Calculated properties

GaIrFe6 in R-3m by PET-OMat-S (machine-learned potential) (remark: without LO-TO splitting) → highest phonon wavenumber at q = 0 (without LO–TO splitting) 259 cm⁻¹
Al5In2P4As3 in R3m by PET-MAD-S 1.6 (machine-learned potential) → isotropic shear modulus μ (Hill approximation) 37.62 GPa, Young's modulus (Voigt–Reuss–Hill average) 95.73 GPa, second-order elastic constant C11 125.8 GPa, second-order elastic constant C12 44.86 GPa, second-order elastic constant C13 36.74 GPa, second-order elastic constant C33 143.1 GPa
WMgO4 in I4_1/a by TASK (remark: doubtful) → directional harmonic mean hole mass ⟨1/mh*⟩⁻¹ 1.809 m_0
RhYH6 in R-3m by SevenNet-0 (machine-learned potential) (remark: without LO-TO splitting) → highest phonon wavenumber at q = 0 (without LO–TO splitting) 1789 cm⁻¹
Cu3Pt2Co in Pmmm, +1.5% biaxial strain in the (001) plane by DFT-r2SCAN → net spin moment 0.43 Bohr magnetons per atom
CaRhPtSi2 in I-4m2 by DFT (LDA) → enthalpy of formation -0.99 eV/atom
Ni2YB2 in Fddd by BEEF-vdW → electronic density of states near the Fermi level (within about 0.2 eV) 0.568 states/eV per atom
6H-SiC in P63mc, +0.75% shear strain between [1-100] and [11-20] by DFT-PBEsol → calculated direct band gap 2.997 eV; vs observed: unstrained SiC (3C, F-43m): smallest direct gap = 6.0 eV (298 K)
BaSrO4 in C2/m, at 8 GPa by DFT-HSE06 → calculated band gap Eg 4.15 eV
AlRuSc2O6 in R-3 by DFT-PBEsol → V/N 10.5 Å³/atom
MoV3Nb2 in R-3m, -3% biaxial strain in the (0001) plane, other dimensions held by LDA (VWN) (remark: doubtful: the average over energy may be far from the value at the Fermi level itself, and can even change the other way) → electronic density of states near the Fermi level (within about 0.2 eV) 0.780 states/eV per atom
Fe3Se4 in Fd-3m by SevenNet-0 (machine-learned potential) (remark: not the ground state) → V/N 18.3 Å³/atom; vs observed: Fe3Se4 (C2/m): volume = 17.70 Å³/atom (diffraction)